DFT results

compound & symmetry & system & method & remark & result & lab value \\
\hline
CGeSiSn & #25 & - & PET-OMat-S (machine-learned potential) & - & volume 18.8 Å³/atom & - \\
NiCu2Zn & P4/mmm & -3% uniaxial strain along [001] & GGA-PBE & - & mean transverse strain 1.204 % & - \\
N$_7$NbTi$_4$Zr$_2$ & #166 & - & WC & - & density of states within about 0.4 eV of the Fermi level 0.408 states/eV per atom & - \\
F$_3$LiV & #148 & (0001) in-plane biaxial strain of -3% & GGA-PBEsol & - & net magnetic moment 0.00 μB/atom & - \\
AlNi & #187 & - & GGA-PBE & - & resistivity times mean free path, ρλ (in the basal plane) 14.22 10⁻¹⁶ Ω m²; resistivity times mean free path, ρλ (along c) 6.524 10⁻¹⁶ Ω m² & - \\
ordered PtNiGe$_{0.5}$Si$_{0.5}$ & #8 & - & SevenNet-l3i5 (machine-learned potential) & doubtful: it relaxed to a cell whose proportions differ from the given one's by over 8% & formation energy -0.47 eV/atom & - \\
Co$_3$Zn$_2$ & #166 & AFM stacking of FM (11$\bar{2}$0) layers & GGA-PBEsol & doubtful: it includes the strain energy of another functional's geometry & energy relative to the ferromagnetic start 99.25 meV per Co atom & - \\
ordered AlSe$_{0.5}$S$_{0.5}$ & #156 & (0001) in-plane biaxial strain of +0.8% & PBE+D3(BJ) & - & lowest optical phonon at the zone centre (negative if imaginary) 24.15 cm⁻¹ & - \\
Ba$_4$Co$_6$O$_{16}$W & #119 & - & PBE+U & - & formation energy -2.05 eV/atom & - \\
Al12As9SbP2 & Pm & +1.2% biaxial strain in the (010) plane & CHGNet 0.3.0 (machine-learned potential) & - & volume 23.6 Å³/atom & - \\
N$_2$NbZr & #187 & - & GGA-PBE & - & density of states within about 0.2 eV of the Fermi level 0.374 states/eV per atom; mean Fermi velocity 4.379 10⁵ m/s & - \\
ordered Ge$_{0.1}$Si$_{0.9}$ & #160 & (0001) in-plane biaxial strain of +3% & Tersoff (force field) & - & energy relative to the unstrained cell 22.97 meV/atom; mean in-plane stress, positive in tension 5.812 GPa & - \\
ordered Mg$_{0.5}$Zn$_{0.5}$O & #115 & (001) in-plane biaxial strain of +2.4% & MACE-MPA-0 (machine-learned potential) & - & energy relative to the unstrained cell 3.891 meV/atom; mean in-plane stress, positive in tension 2.113 GPa & - \\
AuPdSn$_2$ & #164 & +0.75% strain applied along the [0001] axis & PET-OMat-S (machine-learned potential) & - & energy relative to the unstrained cell 0.249 meV/atom; uniaxial stress, positive in tension 0.442 GPa & - \\
CuNi & #166 & keeping the TiCu lattice & WC & - & mean Fermi velocity 2.480 10⁵ m/s; spin polarisation near the Fermi level -58.55 %; largest spin moment on one atom 0.426 μB & - \\
tetragonal BaTiO3 & P4mm & - & GGA-PBE & without LO-TO splitting & highest zone-center phonon frequency 573 cm-1 & highest zone-centre phonon 520 cm⁻¹ (tetragonal perovskite, powder, 300 K, Raman spectroscopy) \\